Cl$_5$RbSn$_2$ (I4/mcm) | r2SCAN meta-GGA | high-frequency dielectric constant 3.93
Ir$_3$Li$_7$Lu$_2$ (P4/mmm) | DFT (PBEsol) | formation energy per atom -0.3 eV/atom
AuBiLi$_2$ (Cmcm) | r2SCAN meta-GGA | mean atomic volume 21 Å³/atom; vs lab value: AuBiLi2 (F-43m): volume 18.38 Å³/atom (diffraction)
As$_3$SbTh$_2$Y$_2$ (R-3m) | r2SCAN meta-GGA | total magnetic moment per atom 0.0 μB per atom
LiRbSe (P4/nmm) | r2SCAN meta-GGA | total magnetic moment per atom 0.0 μB per atom
SrTl$_3$ (Pm-3m), wavelength: 532, thickness: 10 | DFT (PBEsol) | b* (yellowness/blueness) 7 | C* (CIE L*C*h) 7 | solar absorptivity of a planar surface 16 % | visible light transmittance of a film 10 nm thick 39 % | energy width of the hyperbolic regime 0.00 eV | 532 nm reflectivity contrast between light polarizations 0 points
As$_3$Lu$_2$O$_{12}$Rb$_3$ (C2/c) | r2SCAN meta-GGA | density 5.53 g/cc | E$_{compound}$ − E$_{competing}$ phases 31 meV per atom | cohesive energy 4.97 eV/atom
LaZnGeI (P-3m1) | r²SCAN+D4 | total magnetic moment per atom 0.0 μB per atom
O$_8$TaYZr$_2$ (P2/c) | a calculation of effective masses (r²SCAN on HSE06's structure, without spin-orbit coupling) | energy separation between the VBM and the opposite-spin valence band edge 0.00 eV
Cs$_2$KSb (P6$_3$/mmc) | r²SCAN+rVV10 | mean atomic volume 49 Å³/atom
F$_6$Na$_2$PbSn (R3) | DFT (PBEsol) | largest ratio of the squared effective piezoelectric coefficient e$_{31}$,f to the absolute permittivity 17.6 GPa
potassium hexachloroniobate(V) (KNbCl$_6$) (R3) | r²SCAN+rVV10 | density 2.49 g/cc | cohesive energy 3.72 eV/atom
As$_2$ClO$_4$Sc (Amm2) | r2SCAN meta-GGA | mean atomic volume 14 Å³/atom
caesium calcium iodide (CsCaI$_3$) (Cmcm) | r²SCAN+rVV10, averaged at 300 K | mean hole effective mass m$_h$* 1.49 m_e
NaNbTe2 (#194), gap: HSE06, wavelength: 1064, thickness: 500 | r²SCAN+rVV10 | calculated Kane energy at the minimum direct band gap 1.85 eV
B$_2$Ga$_5$InO$_{12}$ (Pmn2$_1$) | r2SCAN meta-GGA | formation energy per atom -2.2 eV/atom
AgGaSeTe (Cc) | a fit to the RPA's screening (on r²SCAN's bands) | screening parameter μ 1.18 Å⁻¹
AlReSi (Pnma) | r2SCAN meta-GGA | total magnetic moment per atom 0.0 μB per atom
Nb5Pt3 (Fmmm) | r2SCAN meta-GGA | mean atomic volume 17 Å³/atom
L21 InPd$_2$Sc | r2SCAN meta-GGA | total magnetic moment per atom 0.0 μB per atom
Ta3Si2N6 (P-3m1) | r²SCAN+rVV10 | mean atomic volume 11 Å³/atom
Te$_2$TlY (R-3m) | r2SCAN meta-GGA | density 6.51 g/cc | E$_{compound}$ − E$_{competing}$ phases -58 meV per atom | cohesive energy 3.95 eV/atom; vs lab value: density 6.49 g/cm³ (α-NaFeO2 type, X-ray density)
L12 AuPd$_3$ (Pm-3m) | PBEsol with the coupling to phonons | electronic heat capacity coefficient γ$_{el}$ 15.70 mJ/(mol K²)
InS$_4$TaTl$_2$ (I-42m) | HSE06 hybrid DFT | calculated smallest direct gap 2.63 eV
α-As2Te3 (C2/m) | r²SCAN+rVV10 with independent particles and r²SCAN+rVV10's gap | ε$_∞$ (IPA) 32.92 | polarization-dependent absorption edge shift 0.21 eV
Al$_2$Cl$_2$Te$_8$Zr$_3$ (P-3m1), element: Te | r2SCAN meta-GGA | average screening-induced shift of the tellurium 3d5/2 level 0.75 eV
Ge$_3$KP$_3$ (Pmc2$_1$) | r²SCAN+rVV10 | density 3.30 g/cc | E$_{compound}$ − E$_{competing}$ phases 9 meV per atom | cohesive energy 3.64 eV/atom
calcium fluoride hydride (CaHF) (F-43m) | DD-r²SCANH | calculated bandgap 8.1 eV
Rh$_2$Sb (Fm-3m) | r2SCAN meta-GGA | density 10.10 g/cc | cohesive energy 4.85 eV/atom | density of states at the Fermi level 0.40 per eV per atom
O$_6$PaPoY (Cmcm) | r²SCAN, of the electrons alone, at long wavelengths | optical refractive index 2.410 | n$_{max}$ − n$_{min}$ 0.047
F$_3$H$_2$NZn$_2$ (Pnma) | r²SCAN+rVV10 | mean atomic volume 11 Å³/atom
BiO$_6$Pb$_3$Rb$_3$ (R3) | r2SCAN meta-GGA | density 5.78 g/cc | E$_{compound}$ − E$_{competing}$ phases 75 meV per atom | cohesive energy 3.63 eV/atom